Computed values

crystal	space group	system	functional	remark	result	expt.
cubic BAs	#216	neutral vacancy on the B sublattice, supercell size: 54 atoms	HSE06	-	calculated largest energy gap near the Fermi level 0.588 eV; calculated E_LUMO − E_HOMO 0.499 eV; maximum atom-resolved spin moment 0.274 μB	undoped BAs (cubic (zinc blende), F-43m): band gap = 1.82 eV (single crystal, 300 K, UV-visible absorption)
zinc-blende CdSe	F-43m	-	PBE	-	volume 29.9 A^3/atom	CdSe (P63mc): volume = 28.05 Å³/atom (diffraction)
In2TeS2	#44	-	LDA	-	formation energy -0.47 eV/atom	-
In2Te5	#36	-	PBE+D3(BJ)	-	unit cell dimension a 4.320 angstrom; b lattice parameter 16.29 angstrom; unit-cell parameter c 13.32 angstrom; crystal density 6.148 g/cm3; nearest-neighbor distance averaged over all atoms 2.830 angstrom; average spacing between neighboring layers 6.660 angstrom	-
orthorhombic BaCl2(001) slab	-	slab thickness = 14.0 Å	PBEsol	-	calculated min. direct gap 5.113 eV	-
AuAg3	R-3m	(11-20) surface, 7.2 Å film	PBEsol	doubtful	near-Fermi-level density of states (DOS, window half-width ≈ 0.2 eV) 0.289 states/eV per atom	-
ZrTiN2Cl2	#10	nanosheet, 2-layer slab	LDA+U	-	ionisation energy 6.86 eV	-
TaWO4(100) slab	#65	slab thickness = 10.5 Å	PBEsol	-	work function φ 4.33 eV	-